crystal & space group & system & experimental value & method & remark & result \\
\hline
21R-SiC & - & ε_[0001] = +1.5%, uniaxial & - & PET-MAD-S 1.6+D3(BJ) (machine-learned potential) & - & strain-induced change in total energy 3.437 meV per atom; uniaxial stress σ (positive in tension) 7.229 GPa \\
Ti4GeSi7 & C2 & - & - & PBE & - & a-axis length 4.840 Å; unit-cell edge length b 8.300 Å; c 8.605 Å; ρ 4.426 g/cm^3; average nearest-neighbor distance ⟨d$_{NN}$⟩ 2.545 Å; lattice parameter β (conventional cell) 90.03 ° \\
hafnium vanadium oxide (HfVO$_{4}$) & R$\bar{3}$m, No. 166 & - & - & LDA+U & - & magnetic moment 0.17 μB/atom \\
barium strontium molybdenum oxide (Ba$_{3}$SrMo$_{4}$O$_{16}$) & P1, No. 1 & (010) in-plane biaxial strain of +1.5%, no out-of-plane cell relaxation & - & r2SCAN & doubtful & electron band mass 2.45 m_0 \\
bismuth gallium aluminum nitride (BiGa$_{2}$AlN$_{4}$) & Pm, No. 6 & - & - & PET-OMAD-S+D3(BJ) (machine-learned potential) & - & VRH shear modulus G 50.15 GPa; Hill-averaged Young's modulus 135.6 GPa \\
NaLiTaNbO$_{6}$ & R3, No. 146 & ε_[0001] = +3.6%, uniaxial & - & MACE-MPA-0+D3(BJ) (machine-learned potential) & - & strain-induced change in total energy 4.550 meV per atom; uniaxial stress σ (positive in tension) 3.026 GPa \\
BiSbSeTe$_{2}$ & - & two-dimensional (2D) nanosheet, both in-plane lattice constants changed by +4% & - & HSE06 & doubtful & valence band maximum below the vacuum level 5.69 eV \\
gadolinium iron germanide (Gd$_{3}$Fe$_{4}$Ge$_{4}$) & Immm, No. 71 & - & - & PBE+U & - & magnetic moment 1.21 μB/atom \\
iron cobalt magnesium carbide (Fe$_{3}$Co$_{3}$Mg$_{2}$C$_{2}$) & P4mm, No. 99 & +1% uniaxial deformation along [110], cell otherwise fixed & - & PBEsol & - & average nearest-neighbor distance ⟨d$_{NN}$⟩ 2.029 Å; smallest first-neighbour distance of cobalt 1.869 Å; maximum first-shell Co–neighbour separation r$_{max}$ 1.885 Å \\
AlGa2Sb3Te9 & - & sheet & - & PBEsol & - & D(E) averaged from about 0.2 eV below to about 0.2 eV above E$_{F}$ 0.234 states/eV per atom \\
hexagonal La$_{2}$O$_{3}$ & P$\bar{3}$m1, No. 164 & - & - & PBEsol & doubtful & electron band mass 1.35 m_0 \\
rock-salt CdTe & Fm-3m & - & CdTe (F-43m): highest zone-centre phonon = 141 cm⁻¹ (Raman scattering) & PET-OMat-S (machine-learned potential) & without LO-TO splitting & highest optical phonon frequency at Γ 66 cm^-1 \\
Pb$_{6}$Hg$_{2}$S$_{3}$Se$_{5}$ & Pm, No. 6 & - & - & PBEsol & - & calculated direct band gap 0.794 eV \\
cadmium zinc chloride (CdZnCl$_{4}$) & C2/m, No. 12 & - & - & PBE & doubtful: it includes the strain energy of another functional's geometry & formation energy per atom -1.08 eV per atom \\
hafnium phosphide (Hf$_{2}$P) & P$\bar{6}$2m, No. 189 & (0001) in-plane biaxial strain of +3%, no out-of-plane cell relaxation & - & r2SCAN & - & D(E) averaged from about 0.2 eV below to about 0.2 eV above E$_{F}$ 0.793 states/eV per atom; strain-induced change in total energy 34.30 meV per atom; mean in-plane normal stress in the tension-positive convention 9.454 GPa \\
lithium manganese fluoride (Li$_{2}$MnF$_{6}$) & P$\bar{3}$1m, No. 162 & - & - & r2SCAN & - & maximum site-projected spin moment 2.766 μ_B \\